{"formula": "Sr2GePtO6", "sg": "Fm-3m", "xc": "PBEsol", "V/N [Å3/atom]": 11.8}
{"formula": "Ca-Zn-Al compound Ca₂Zn₇Al", "sg": "P4̄m2, #115", "xc": "SevenNet-0 (machine-learned potential)", "V/N [Å3/atom]": 19.2}
{"formula": "Fr₂AsOF₅", "sg": "I4mm, #107", "case": "-0.8% uniaxial strain along [110]", "xc": "r2SCAN+D4", "V/N [Å3/atom]": 21.4}
{"formula": "mercury zinc telluride (Hg₂ZnTe₃)", "sg": "I4/mmm, #139", "xc": "HSEsol", "V/N [Å3/atom]": 25.6}
{"formula": "erbium silver telluride (ErAgTe₂)", "sg": "P4̄2₁m, #113", "xc": "CHGNet 0.3.0 (machine-learned potential)", "remark": "doubtful: it relaxed to a cell whose proportions differ from the given one's by over 8%", "V/N [Å3/atom]": 30.2}
{"formula": "niobium selenide (Nb₅Se₄)", "sg": "I4/m, #87", "case": "-0.75% uniaxial strain along [100]", "xc": "PET-OMAD-S (machine-learned potential)", "V/N [Å3/atom]": 18.3}
{"formula": "Ca3ScPt4", "sg": "P4/mmm", "xc": "SevenNet-0 (machine-learned potential)", "V/N [Å3/atom]": 20.6}
{"formula": "hafnium manganese carbide (HfMnC)", "sg": "P6̄2m, #189", "xc": "TM", "V/N [Å3/atom]": 11.0}
{"formula": "Ru-Ir-Ni compound Ru₅Ir₂Ni", "sg": "R3̄m, #166", "xc": "MACE-MPA-0 (machine-learned potential)", "V/N [Å3/atom]": 14.1}
{"formula": "V-Cu compound VCu₃", "sg": "P6₃/mmc, #194", "xc": "HISS", "V/N [Å3/atom]": 13.5}
{"formula": "strontium molybdenum oxide (Sr₃MoO₆)", "sg": "P2₁/c, #14", "xc": "SevenNet-0 (machine-learned potential)", "V/N [Å3/atom]": 15.2}
{"formula": "Rh-Ir-Al compound Rh₃IrAl₄", "sg": "P4/mmm, #123", "case": "-2% biaxial strain in the (110) plane", "xc": "HSE06", "V/N [Å3/atom]": 12.8}
{"formula": "RuRhCo6", "sg": "Pmm2", "case": "+2% biaxial strain in the (001) plane", "xc": "PET-OMat-S (machine-learned potential)", "V/N [Å3/atom]": 12.1}
{"formula": "Mg₃Zn₃S₄Se₂", "sg": "P3m1, #156", "case": "-2% uniaxial strain along [1-100]", "xc": "PBEsol", "V/N [Å3/atom]": 21.8}
{"formula": "CF5NS2", "sg": "P-1", "xc": "r2SCAN+D3(BJ)", "V/N [Å3/atom]": 14.3, "measured": "volume 15.72 Å³/atom (diffraction)"}
{"formula": "ordered Cs₀.₅Rb₀.₅HCl₂", "sg": "I422, #97", "case": "at 1 GPa", "xc": "HSE06", "V/N [Å3/atom]": 27.3}
{"formula": "Sr₂Ca₂AsBiO", "sg": "I4mm, #107", "xc": "r2SCAN", "V/N [Å3/atom]": 26.9}
{"formula": "stishovite (silicon dioxide)", "sg": "P4₂/mnm, #136", "xc": "PBEsol", "V/N [Å3/atom]": 8.0, "measured": "volume 7.75 Å³/atom (diffraction)"}
{"formula": "Si₆CSn₄Ge", "sg": "P1, #1", "case": "at 6 GPa", "xc": "PBEsol", "V/N [Å3/atom]": 20.8}
{"formula": "ordered BeGe₀.₅Si₀.₅As₂", "sg": "I4̄, #82", "xc": "PBEsol", "V/N [Å3/atom]": 19.3}
{"formula": "Mo-Pd compound Mo₈Pd", "sg": "I4/mmm, #139", "xc": "EAM (force field)", "V/N [Å3/atom]": 15.7}
{"formula": "Au-Ag compound Au₄Ag₅", "sg": "I4/mmm, #139", "xc": "SevenNet-0 (machine-learned potential)", "V/N [Å3/atom]": 18.1}
{"formula": "PtSbS", "sg": "P2₁3, #198", "xc": "vdW-DF2", "V/N [Å3/atom]": 23.5}
{"formula": "silver tin lead arsenide (Ag₂Sn₃PbAs₆)", "sg": "P1, #1", "xc": "PBEsol", "V/N [Å3/atom]": 27.8}